Calculated properties

VPbO2 (R-3m, rhombohedral), ε_[1-100] = +3%, uniaxial by CHGNet 0.3.0 (machine-learned potential) → volume 15.1 Å³/atom
dicobalt nitride (Co2N) (Pnnm, orthorhombic) by PET-OMat-S (machine-learned potential) → volume 9.1 Å³/atom [measured: volume 9.52 Å³/atom (diffraction)]
Sc3In3Al2N8 (P2/m, monoclinic) by r2SCAN+D3(BJ) → volume 11.0 Å³/atom
rock-salt hafnium(III) nitride by PBEsol → volume 11.3 Å³/atom [measured: volume 11.53 Å³/atom (diffraction)]
Ca2HgO3 (R-3m, rhombohedral) by r2SCAN → volume 16.0 Å³/atom
AgGa2SbTe2 (I-4m2, tetragonal) by r2SCAN → volume 30.2 Å³/atom
β-niobium hemicarbide by PBEsol → volume 13.7 Å³/atom
RbSrH2F (P4/mmm, tetragonal) by CAM-B3LYP → volume 21.9 Å³/atom